Simulation summary

r-boron nitride in R3m, sheet, 2 layers
functional: vdW-DF-C09
cleavage energy Ecl: 0.63 J/m2

Bi3Se4 in R-3m
functional: DFT-LDA
cell volume per atom: 27.4 Å3/atom
lab value: volume 29.67 Å³/atom (diffraction)

PtPdGeSi in Pmn21
functional: GGA-PBEsol
cell volume per atom: 15.4 Å3/atom

Cu2GaInO4 in P-3m1, Cd substituting for In, 1 in 4
functional: GGA-PBEsol
length of lattice vector a: 3.136 Å
lattice parameter c: 11.57 Å
average of the 6 shortest interatomic distances from the doping site: 2.231 Å
relative change in volume per atom: 0.217 %